Simulation summary

| Compound | Symmetry | System | Theory | Theoretical bandgap energy [eV] | expt. |
|---|---|---|---|---|---|
| fcc zirconium | - | (1 1 0) surface, 11.0 Å slab | PBEsol+SOC | 0.0 | bulk Zr (P63/mmc): band gap = 0 eV (a metal, no gap) |
| VMo6 | R-3m | (10-11) surface, 3.7 Å slab | HSE12s | 0.0 | - |
| CdZn4Se4Te | I-4m2 | (1 0 0) surface, 8.2 Å slab | DFT-r2SCAN | 1.9 | - |
| Hg3Mg6SeS5Te3 | P31m | - | B3PW91 | 1.3 | - |